First-principles data

At the DFT-PBEsol level, TaW3 (P4/mmm) shows an E<sub>f</sub> of -0.1 eV atom⁻¹.
According to DFT-r2SCAN, DyNiAl<sub>4</sub> (Cmcm) (remark: 4f levels left out) has a calculated bandgap energy of 0.0 eV.
At the phonons at Γ and the response to a field (r²SCAN+rVV10) level, Ag<sub>3</sub>TaSe<sub>4</sub> (P-43m) (temperature: 900, carriers: electrons, doping: 19) shows a low-frequency dielectric constant used as input to AMSET of 5.5 and an effective polar phonon energy of 23 meV.
At the vdW-DF3-opt2 level, YC (C2/m) shows an E<sub>f</sub> of -0.3 eV atom⁻¹.
At the DFT-r2SCAN level, Li2O (Fm-3m) shows a static relative permittivity of 7. In the lab, it shows a static permittivity of 8.06 (by infrared reflectivity, on a single crystal).
At the r²SCAN, for the best-conducting or the mean polarisation level, Li<sub>2</sub>Hf<sub>3</sub>N<sub>4</sub> (R-3m) shows a first plasmon energy E<sub>p</sub> (best-conducting or mean polarisation) of 2.60 eV.
At the r²SCAN+rVV10 level, Zn<sub>7</sub>BeTe<sub>8</sub> (F-43m) shows a dn_avg/dP of -1.65 10⁻³ per GPa, a maximum stress-optic constant C of 30.78 per TPa, a max. AOFM for longitudinal acoustic waves of 9.08 10⁻¹⁵ s³/kg and a largest Brillouin scattering figure of merit n⁷p²/ρv of 65.9 10⁻⁹ m² s/kg.
At the isotropic Eliashberg theory in r²SCAN level, AlSi<sub>2</sub> (I4<sub>1</sub>/amd) (spin-orbit: if heavy) shows an isotropic Eliashberg T<sub>c</sub> of 0.6 K.
At the r²SCAN+rVV10 level, Li<sub>3</sub>Ta<sub>2</sub>NbIr<sub>3</sub>Ga<sub>3</sub> (P3m1) shows a total magnetic moment per atom of 0.0 μB/atom.
At the r²SCAN+rVV10 level, Ba<sub>3</sub>La<sub>2</sub>Ge<sub>2</sub>Se<sub>4</sub> (R3m) shows a total magnetic moment per atom of 0.0 μB/atom.
At the r²SCAN+rVV10 level, Ni<sub>2</sub>TeS<sub>3</sub> (R-3m) shows an average volume per atom of 18 A^3/atom.
According to r²SCAN+rVV10, (ClF<sub>2</sub>)(PF<sub>6</sub>) (Pcca) has an E<sub>f</sub> of -2.0 eV atom⁻¹. As measured, (ClF2)(PF6) (phase not stated) has a formation enthalpy of -436.7 kcal/mol (298 K).
At the r²SCAN with independent particles and HSE06's gap level, KLi<sub>11</sub>B<sub>2</sub>P<sub>2</sub>(PO<sub>4</sub>)<sub>4</sub> (Imm2) shows a polarization-dependent absorption edge shift of 0.32 eV, an electronic contribution to the relative permittivity at the independent-particle level of 3.55, a theoretical maximum solar cell efficiency for a film 500 nm thick of 27.5 % and an abs. coeff. (589 nm) of 7.77 per μm.
At the DFT-r2SCAN level, Y<sub>4</sub>ZrRuRhN (C2) shows a compression modulus of 96 GPa.
At the r²SCAN+U level, MoF<sub>3</sub> (P6<sub>3</sub>22) (temperature: 300) (remark: without scattering by spins) shows a largest principal value of the r2SCAN+U BTE lattice thermal conductivity tensor at 300 K of 11.83 W m⁻¹ K⁻¹, a κ<sub>l</sub>,avg (300 K, isotopically pure, BTE, r²SCAN+U) of 7.85 W m⁻¹ K⁻¹, a κ<sub>L</sub> along a at 300 K (BTE, r2SCAN+U) of 5.72 W m⁻¹ K⁻¹, a κ<sub>lat</sub>,b (300 K, BTE, r²SCAN+U) of 5.72 W m⁻¹ K⁻¹ and a r²SCAN+U Boltzmann transport lattice thermal conductivity κ<sub>lat</sub> along [001] at 300 K of 11.83 W m⁻¹ K⁻¹.
According to r²SCAN+rVV10, a (101)-oriented SnONH surface (Pnma) has an ionization potential (IP) of 4.9 eV.
At the r²SCAN+U level, Mg2FeGaAl2O8 (C2221) shows a maximum atomic magnetic moment μ<sub>max</sub> of 3.83 μ_B, a μ_0M_s of 0.00 T and a ferromagnetic stabilization energy relative to the lowest competing magnetic order of -16 meV per magnetic atom.
At the DFT-r2SCAN level, CaHfZrN<sub>3</sub> (P3m1) shows an average volume per atom of 13 A^3/atom.
According to DFT-HSE06, Ag<sub>2</sub>CuTaS<sub>4</sub> (P-42m) has a calculated minimum direct band gap of 3.40 eV, a calculated density of 4.63 g/cm³ and an energy above the convex hull of competing phases of -7 meV atom⁻¹.
According to Boltzmann equation in the hybrid HSE06, triclinic BiNiO<sub>3</sub> (temperature: 300) (remark: without scattering by spins) has an orientationally averaged κ<sub>ph</sub> at T = 300 K from the BTE with HSE06 force constants of 2.29 W m⁻¹ K⁻¹, a lattice thermal conductivity along the least conductive direction at 300 K (BTE, HSE06) of 1.82 W m⁻¹ K⁻¹ and a lattice thermal conductivity anisotropy ratio κ<sub>max</sub>/κ<sub>min</sub> at 300 K (BTE, HSE06) of 1.56.
According to strained cells' levels (r²SCAN, without spin-orbit coupling), Sn<sub>3</sub>Te<sub>2</sub>Se (Pnma) (temperature: 900, bands: hse06, carriers: electrons, doping: 19) has an electron deformation potential of 3.4 eV.
According to DFT-r2SCAN, the (10-14) surface of Mg4V2O9 (P-3c1) has an ionization potential (IP) of 6.5 eV.
According to perturbation theory (r²SCAN), RbCu<sub>2</sub>TaTe<sub>4</sub> (Pma2) (temperature: 300, bands: hse06, carriers: electrons, doping: 19) has an electronic relative permittivity ε<sub>el</sub> provided to AMSET of 5.6.
At the DFT-r2SCAN level, ZnIn(AsO4)F2 (Pna21) shows a calculated density of 5.35 g/cm³, an energy above the convex hull of competing phases of 6 meV atom⁻¹ and a cohesive energy E<sub>c</sub> of 4.14 eV atom⁻¹.